Calculated properties

compound; space group; case; experimental value; theory; remark; result
TlGeF3; P21/m; -; -; rev-vdW-DF2; -; volume 19.7 Å³/atom
ordered WS1.5Te0.5; Pmn21, no. 31; free-standing 2D crystal, 2 layers; -; PBE+D3(BJ); doubtful; ionization energy 3.95 eV
RuMoP; P31m, no. 157; Vac_P^{0} (9-fold site), 27-atom cell; -; PBE; -; "mean outward shift of the defect site's first shell of neighbours -0.123 Å; largest shift of a host atom 0.381 Å"
HfSiO4; I-4m2; -; HfSiO4 (I41/amd): volume 10.73 Å³/atom (diffraction); r²SCAN; -; volume 11.2 Å³/atom
AlScPAs; Pmn21, no. 31; (100) surface, 8.2 Å film; -; PBE; doubtful: the cells may differ in a second way, such as a distortion that only some of them made, so their differences needn't come from the stated change; electron affinity 3.88 eV
ZrSSe; Imma; -; -; PBE; doubtful: the gap is so narrow that the bands may be crossed or inverted; calculated smallest direct gap 0.074 eV
CoVSi; Pnma, no. 62; (010) surface, 5.3 Å film; -; PBE; -; work function 4.67 eV
BiNa3O4; P2/c, no. 13; Li_Na (site 3 of 3), 1 in 12; undoped BiNa3O4 (monoclinic, P2/c): band gap 2.61 eV (powder); PBE0@PBE; doubtful; calculated widest gap near the Fermi level 3.343 eV
ordered CdSe0.5Te0.5; R3m, no. 160; -; -; PBEsol; -; calculated gap between filled and empty levels 0.147 eV
Al2Ga2InAs5; Cm, no. 8; (010) surface, 8.2 Å film; -; PBE; -; "mean distance to the nearest neighbour 2.488 Å; distance between the film's outermost nuclei 6.931 Å; shortest distance between two atoms 2.452 Å"
ordered GeS0.2Te0.8; Cm, no. 8; (010) surface, 4.1 Å film; -; PBEsol; doubtful: it includes the strain energy of another functional's geometry; surface energy 0.28 J/m2
In3PSb2; Imm2, no. 44; (010) surface, 6.7 Å film; -; HSE06+D3(BJ); -; ionization energy 5.17 eV
α-Ti; -; Zr_Ti, 1 in 36; -; PBE; -; "lattice constant a 2.947 Å; lattice constant c 4.672 Å; mean distance from the doped site to its 12 nearest neighbours 2.966 Å; change in volume per atom 0.983 %"
NiCoSi; Pnma, no. 62; -; -; PET-OMat-S (machine-learned potential); -; volume 10.8 Å³/atom
HgCdSeTe; R3m; -; -; LDA; -; calculated gap between filled and empty levels 0.000 eV
Hg6S3Se2Te; P3m1, no. 156; -; -; PBE; -; "lattice constant a 4.380 Å; lattice constant c 21.54 Å"